Simulation summary

1T-WS2 in P-3m1
functional: LDA
calculated bandgap energy: 0.00 eV
observed: WS2 (P63/mmc): band gap 1.3 eV (single crystal, p-type)

AuBiTe in C2/c, (001)-plane biaxial strain: +0.8%
functional: PBEsol
remark: doubtful: it relaxed to a cell whose proportions differ from the given one's by over 8%
elastic strain energy: 0.682 meV atom⁻¹
average of the two in-plane principal stresses (tension taken as positive): 0.687 GPa

Fe$_3$Au$_8$ in C2/m, ferromagnetic
functional: r2SCAN
remark: doubtful: the average over energy may be far from the value at the Fermi level itself, and can even change the other way
density of electronic states g(E) within roughly 0.4 eV on either side of the Fermi level: 0.519 states/eV per atom

TiAuNiGa in F$\bar{4}$3m
functional: r2SCAN
density of electronic states g(E) within roughly 0.2 eV on either side of the Fermi level: 0.574 states/eV per atom
Fermi velocity averaged over the Fermi surface: 4.222 10⁵ m/s

Mg$_2$ZrTiIr$_2$Zn$_2$ in P$\bar{4}$m2
functional: r2SCAN+SOC
density of electronic states g(E) within roughly 0.2 eV on either side of the Fermi level: 0.661 states/eV per atom

NpNi$_2$Si$_2$ in I4/mmm
functional: LDA
remark: not the ground state
density of electronic states g(E) within roughly 0.2 eV on either side of the Fermi level: 2.026 states/eV per atom
electron spin polarization in an energy window around E$_F$: 59.54 %
largest on-site spin moment: 3.071 μB

Ca$_2$TeSe$_2$ in I4/mmm, keeping the Ba$_2$TeSe$_2$ lattice
functional: PBE0
calculated bandgap energy: 1.76 eV

Hf4ZrSTe9 in Cm
functional: r2SCAN+rVV10
atomic volume: 30.3 Å3/atom

Au$_3$Cd in I4/mmm, +2% uniaxial deformation along [110]
functional: PBEsol
atomic volume: 17.6 Å3/atom
observed: unstrained Au3Cd (P4/mmm): volume 17.46 Å³/atom (diffraction)

BaPbCoGe$_2$ in I4mm, keeping the BaPbRhGe$_2$ lattice
functional: HSE06
calculated bandgap energy: 0.00 eV

Ru$_3$Pt$_2$NiAl$_2$ in P4/mmm, [001], [110] shear strain component = +5.4%
functional: WC
density of electronic states g(E) within roughly 0.2 eV on either side of the Fermi level: 0.954 states/eV per atom

AgCuHgSiSe$_4$ in I$\bar{4}$
functional: r2SCAN
strong-absorption onset (α = 10 μm⁻¹): 1.478 eV
spectral reflectance at 589 nm: 26.97 %
refractive index at a wavelength of 589 nm: 2.842
Im(ñ) at 589 nm: 0.897
refractive index at a wavelength of 193 nm: 2.065
Im(ñ) at 193 nm: 1.594

IrCoAl$_2$ in P4/mmm, (001)-plane biaxial strain: +3%, cell clamped out of plane
functional: r2SCAN
remark: doubtful
elastic strain energy: 32.73 meV atom⁻¹

α-cristobalite GeO$_2$
functional: HSE06
calculated direct gap E$_g$,dir: 5.551 eV
directionally averaged hole effective mass (harmonic mean): 2.825 m₀
observed: GeO2 (rutile, P42/mnm): band gap 4.6 eV

CoCu$_6$Al$_7$ in P2/m
functional: r2SCAN
mean bond length between the Co site and its 8 nearest neighbours: 2.470 Å

Cs2RhBr5 in P4/mmm, on the lattice of Cs2RhCl5
functional: PBEsol+DMFT
largest long-lived d-shell local moment in the paramagnetic state: 0.207 μB
max. instantaneous d moment: 1.159 μB

C$_7$H$_6$N$_4$S$_3$ in P$\bar{1}$
functional: HSE06+D3
cell length a: 8.060 Å
b lattice parameter: 8.368 Å
cell length c: 8.356 Å
theoretical density: 1.615 g cm⁻³
average nearest-neighbour interatomic distance: 1.291 Å
observed: a = 7.886, b = 8.289, c = 8.34 Å (single crystal, 100 K, single-crystal X-ray diffraction, on the paper's own axes)

Ti$_2$WHf$_3$ in P4/mmm
functional: PBEsol
remark: without LO-TO splitting
highest-frequency Γ mode without LO–TO splitting: 178 cm⁻¹

Ba6Ni5O15 in R32, at 6 GPa
functional: MACE-MPA-0 (machine-learned potential)
atomic volume: 13.6 Å3/atom

TiV$_3$Mn$_4$ in Fmmm
functional: r2SCAN
remark: doubtful: it includes the strain energy of another functional's geometry
E$_{form}$: -0.15 eV per atom

ScZr$_4$TiSi$_4$ in P4/m
functional: LDA
E$_{form}$: -0.92 eV per atom

FeCo9Pd2 in P3m1
functional: r2SCAN
net magnetic moment μ: 1.65 μB/atom

Ru7Co in Fm-3m
functional: HSE12
calculated bandgap energy: 0.00 eV

Be2Ag4SiGeSe8 in Amm2
functional: LAK
remark: doubtful
directionally averaged hole effective mass (harmonic mean): 0.366 m₀

LiZrPdTl in P$\bar{4}$3m
functional: r2SCAN
density of electronic states g(E) within roughly 0.4 eV on either side of the Fermi level: 0.308 states/eV per atom

Ca$_2$MgTl$_4$Al$_2$ in P1
functional: r2SCAN
remark: doubtful: it includes the strain energy of another functional's geometry
total-energy difference E − E(ordered C2/m): 15.08 meV atom⁻¹

Pb$_3$CGe$_2$ in P$\bar{4}$m2
functional: r2SCAN+D3(BJ)
remark: doubtful: it includes the strain energy of another functional's geometry
E$_{form}$: 0.77 eV per atom

Sb3Se4 in P63/m
functional: HSE06
E$_{form}$: -0.03 eV per atom

Ca3HfMn2O9 in P-3m1
functional: PBEsol
atomic volume: 11.2 Å3/atom

CuZnGa$_2$ in Cmcm
functional: LDA
remark: doubtful: it includes the strain energy of another functional's geometry
E$_{form}$: 0.00 eV per atom

PbAg$_2$S$_2$ in I4$_1$/amd
functional: r2SCAN
atomic volume: 23.5 Å3/atom

Ag2GeS3 in Cmc21, -2.4% uniaxial strain along [010]
functional: HSE06
cell length a: 12.09 Å
b lattice parameter: 6.888 Å
cell length c: 6.479 Å
theoretical density: 4.736 g cm⁻³
average nearest-neighbour interatomic distance: 2.307 Å
shortest center-to-vertex distance in the Ag coordination polyhedron: 2.531 Å
observed: Ag2GeS3 (Cmc21): a = 11.791, b = 7.079, c = 6.344 Å (diffraction, on the paper's own axes); unstrained Ag2GeS3 (orthorhombic, Cmc21): density 4.828 g/cm³ (calculated from lattice parameters, X-ray)